With HSE, we obtain for hexagonal Pd2Al in P63/mmc a computed VBM–CBM gap of 0.00 eV. With r²SCAN, we obtain for tetragonal Ni2CuSn in P4/mmm an elastic stiffness c13 of 141.9 GPa, an elastic stiffness c33 of 225.2 GPa, an elastic stiffness c44 of 87.72 GPa, a νH of 0.323, a speed of sound (longitudinal, polycrystalline) of 5.181 km s⁻¹ and a transverse acoustic velocity vT in polycrystalline form of 2.648 km s⁻¹. With r²SCAN, we obtain for tetragonal LiFeSe2 in I-42d (remark: not the ground state; doubtful: it relaxed to a cell whose proportions differ from the given one's by over 8%) a formation energy of -0.69 eV per atom. With PET-OMat-S (machine-learned potential), we obtain for Sc2HfNiCu2Al3 in Amm2 (+2.4% biaxial strain in the (001) plane) an E(ε) − E(0) of 9.661 meV atom⁻¹ and a mean biaxial stress (tension positive) of 3.761 GPa. Calculations on tetragonal MnFeCoNi in I-4m2 (under 3 GPa) with DFT-LDA yield a computed VBM–CBM gap of 0.00 eV. With r²SCAN, we obtain for tetragonal SiO2 in I41/amd (uniaxial strain ε = +0.5% along [100]) (remark: without LO-TO splitting) a top zone-centre optical mode of 1259 cm⁻¹. Experiment gives unstrained SiO2 (rutile (stishovite), P42/mnm) a highest zone-centre phonon of 967 cm⁻¹ (Raman scattering). With GGA-PBEsol, we obtain for SrPbLa2CoTe2O12 in R3 a formation energy of -1.99 eV per atom. Calculations on trigonal Cu6Hf2TaAs6 in P-31m (+1.5% (11-20) biaxial strain) with PET-OMAD-S (machine-learned potential) yield an E(ε) − E(0) of 3.313 meV atom⁻¹ and a mean biaxial stress (tension positive) of 2.127 GPa.